TiSiGe (P2/c), -3% biaxial strain in the (010) plane; PBEsol; volume 13.9 Å³ per atom
Hf3Mn2Pd (P4/mmm), -1% biaxial strain in the (110) plane; SevenNet-0 (machine-learned potential); volume 16.4 Å³ per atom
Mo3 Se7 Te1 V1 (P3m1); LDA (remark: doubtful: the smearing may have much effect on the result); spin polarisation near the Fermi level -4.43 %; largest spin moment on one atom 0.514 μB
AgBiS2 (P4mm); PBEsol+D3; formation energy -0.26 eV per atom; vs experimental value: AgBiS2 (phase not stated): formation enthalpy -118.6 kJ/mol (298 K, EMF)
GaN (P42/mnm); PBEsol; bulk modulus 176 GPa; vs experimental value: GaN (P63mc): bulk modulus 210 GPa (isotropic average of measured elastic constants)
Pb2 Se1 Sn3 Te5 Zn1 (Cm); PBEsol; volume 31.2 Å³ per atom
Co1 Mo1 Ta1 Ti1 (Imm2); PBEsol; magnetic moment 0.09 μB per atom
Ga1 Mn1 V2 (Ama2); r2SCAN; volume 12.5 Å³ per atom
VW3 (Immm), -2.4% biaxial strain in the (010) plane; PBEsol; density of states within about 0.2 eV of the Fermi level 0.410 states/eV per atom; mean Fermi velocity 7.259 10⁵ m/s; energy relative to the unstrained cell 27.94 meV/atom; mean in-plane stress, positive in tension -12.88 GPa
Ag2 S2 Sn1 Te1 (Cmc2_1), uniaxially strained by +1% along [100]; HSE06; theoretical band gap 1.21 eV
CCl3F3Ge (C2/m); r2SCAN+rVV10+SOC (remark: doubtful); hole mass (harmonic mean over directions) 4.309 m_e
Al4 Co1 Gd2 Si2 (I4/mmm), +3% [110]/[001] shear strain; PBEsol; mean distance to the nearest neighbour 2.579 Å; shortest distance from Al to its first shell of neighbours 2.395 Å; longest distance from Al to its first shell of neighbours 3.089 Å